Computed values

Within r2SCAN meta-GGA, LaMo2Ga2C (No. 123) (on the lattice of LaMo2Si2C) is found to have a density of states within about 0.2 eV of the Fermi level of 0.489 states/eV per atom.

MgTiNi4 (No. 216) (on the lattice of MgHfNi4) was studied in GGA-PBEsol, where its density of states within about 0.2 eV of the Fermi level equals 0.768 states/eV per atom, its Drude plasma energy (mean over directions) equals 2.470 eV and its resistivity times mean free path, ρλ (mean over directions) equals 19.96 10⁻¹⁶ Ω m².

RuGe2 (C2/m) (-1% uniaxial strain along [100]) was studied in r2SCAN meta-GGA, where its density of states within about 0.2 eV of the Fermi level equals 0.207 states/eV per atom, its energy relative to the unstrained cell equals 1.548 meV/atom and its uniaxial stress, positive in tension equals -3.016 GPa.

TaAu2Cu (No. 99) was studied in WC, where its density of states within about 0.2 eV of the Fermi level equals 0.622 states/eV per atom.

Within HISS, TaMo3Ni2 (No. 42) is found to have a density of states within about 0.2 eV of the Fermi level of 0.546 states/eV per atom.

Within HSE06 hybrid DFT, CuZr2 (No. 12) (at 2.5 GPa) is found to have a density of states within about 0.2 eV of the Fermi level of 0.693 states/eV per atom.

Ta2PtAl3 (No. 166) was studied in r²SCAN-L, where its density of states within about 0.2 eV of the Fermi level equals 0.428 states/eV per atom.

τ-MnAl (-1% uniaxial strain along [100]) was studied in r²SCAN+SOC, where its density of states within about 0.2 eV of the Fermi level equals 0.501 states/eV per atom, its largest spin moment on one atom equals 2.855 μB and its largest orbital moment on one atom, in size equals 0.012 μB. Experimentally, unstrained MnAl (τ, P4/mmm) has an ordered moment of 1.94 μB (for Mn).

Mg2Pd3Sn (No. 164) was studied in r²SCAN+SOC, where its density of states within about 0.2 eV of the Fermi level equals 0.332 states/eV per atom.

Within AM05, MoNiAl2 (No. 225) is found to have a density of states within about 0.2 eV of the Fermi level of 0.861 states/eV per atom and a mean Fermi velocity of 3.984 10⁵ m/s.

Within GGA-PBEsol, Ca2AuMg (No. 123) (on the lattice of Ca2AuAg) is found to have a density of states within about 0.2 eV of the Fermi level of 0.759 states/eV per atom and a mean Fermi velocity of 4.836 10⁵ m/s.

Ta3W5 (Im-3m) was studied in DFT-LDA, where its density of states within about 0.2 eV of the Fermi level equals 0.440 states/eV per atom.

V2Fe (P-3m1) (on the lattice of V2Ru) was studied in HISS+SOC, where its density of states within about 0.2 eV of the Fermi level equals 0.216 states/eV per atom.

Ti3Cu4 (No. 139) (-0.5% uniaxial strain along [001]) was studied in GGA-PBEsol, where its density of states within about 0.2 eV of the Fermi level equals 0.537 states/eV per atom, its spin polarisation near the Fermi level equals 3.46 %, its largest spin moment on one atom equals 0.245 μB, its energy relative to the unstrained cell equals 0.143 meV/atom and its uniaxial stress, positive in tension equals -0.782 GPa. Experiment gives unstrained Ti3Cu4 (I4/mmm) an ordered moment of 0.17 μB (single crystal, for Ti, 5 K, single-crystal neutron diffraction).

Within SCAN+rVV10, LaCoAs (No. 109) is found to have a density of states within about 0.2 eV of the Fermi level of 0.076 states/eV per atom, a spin polarisation near the Fermi level of 25.72 % and a largest spin moment on one atom of 1.501 μB.

Sc3As2S (No. 71) (-3% biaxial strain in the (100) plane, other dimensions held) was studied in r2SCAN meta-GGA (remark: doubtful: the average over energy may be far from the value at the Fermi level itself, and can even change the other way), where its density of states within about 0.2 eV of the Fermi level equals 0.275 states/eV per atom.

Within SCAN, SrAu5 (No. 191) (remark: doubtful) is found to have a density of states within about 0.2 eV of the Fermi level of 0.406 states/eV per atom.

Within revTPSS, ScPd2Ga2 (No. 164) is found to have a density of states within about 0.2 eV of the Fermi level of 0.322 states/eV per atom.

MgAg4Zn2Ga (P4/mmm) was studied in r2SCAN meta-GGA, where its density of states within about 0.2 eV of the Fermi level equals 0.233 states/eV per atom.

ScIr2Ga (No. 225) (+2% biaxial strain in the (110) plane) was studied in WC, where its density of states within about 0.2 eV of the Fermi level equals 0.162 states/eV per atom and its mean Fermi velocity equals 4.061 10⁵ m/s.

Within optB86b-vdW, Ge6SiC (No. 160) (+1% uniaxial strain along [0001], other dimensions held) is found to have a density of states within about 0.2 eV of the Fermi level of 0.075 states/eV per atom.

ScAgCd2 (Fm-3m) (+1.6% biaxial strain in the (111) plane, other dimensions held) was studied in GGA-PBEsol, where its density of states within about 0.2 eV of the Fermi level equals 0.453 states/eV per atom, its mean Fermi velocity equals 5.619 10⁵ m/s, its energy relative to the unstrained cell equals 6.122 meV/atom and its mean in-plane stress, positive in tension equals 3.086 GPa.

IrCu8 (No. 139) (+1.5% uniaxial strain along [110], other dimensions held) was studied in HSE06 hybrid DFT, where its density of states within about 0.2 eV of the Fermi level equals 0.289 states/eV per atom, its energy relative to the unstrained cell equals 1.554 meV/atom and its uniaxial stress, positive in tension equals 2.571 GPa.

Within PBEsol+SOC, CuCrSe2 (No. 160) (at 15 GPa) is found to have a density of states within about 0.2 eV of the Fermi level of 0.265 states/eV per atom, a largest spin moment on one atom of 2.778 μB and a largest orbital moment on one atom, in size of 0.004 μB.

Within HSE06 hybrid DFT, SrPt2GeAl (No. 119) is found to have a density of states within about 0.2 eV of the Fermi level of 0.412 states/eV per atom, a shear modulus (Hill average) of 27.11 GPa, a Young's modulus (Hill average) of 74.35 GPa, an elastic constant C11 of 131.2 GPa, an elastic constant C12 of 65.86 GPa and an elastic constant C13 of 85.77 GPa.

Within HSE06 hybrid DFT, Hf2MoNi (No. 123) (on the lattice of Hf2MoPd) is found to have a density of states within about 0.2 eV of the Fermi level of 0.608 states/eV per atom and a mean Fermi velocity of 4.841 10⁵ m/s.

Within HSE12s, Mg4Pt3AuGa2 (No. 5) (+1% biaxial strain in the (001) plane) is found to have a density of states within about 0.2 eV of the Fermi level of 0.269 states/eV per atom, an energy relative to the unstrained cell of 1.730 meV/atom and a mean in-plane stress, positive in tension of 1.640 GPa.

Within r²SCAN+SOC, Zr3RhIn3Ge2 (No. 189) is found to have a density of states within about 0.2 eV of the Fermi level of 0.792 states/eV per atom.

Within DFT-LDA, beta-WB (Cmcm) (+2.4% uniaxial strain along [010]) is found to have a density of states within about 0.2 eV of the Fermi level of 0.417 states/eV per atom and a mean Fermi velocity of 6.586 10⁵ m/s.

AgSn2 (No. 12) was studied in mBEEF, where its density of states within about 0.2 eV of the Fermi level equals 0.383 states/eV per atom.

LaAl3 (No. 59) was studied in HSE06 hybrid DFT, where its density of states within about 0.2 eV of the Fermi level equals 0.284 states/eV per atom.

Within GGA-PBEsol, ZrTi2Ag (P4/mmm) is found to have a density of states within about 0.2 eV of the Fermi level of 0.901 states/eV per atom, a mean Fermi velocity of 2.383 10⁵ m/s, a shear modulus (Hill average) of 46.50 GPa, a Young's modulus (Hill average) of 122.9 GPa, an elastic constant C11 of 193.3 GPa and an elastic constant C12 of 49.51 GPa.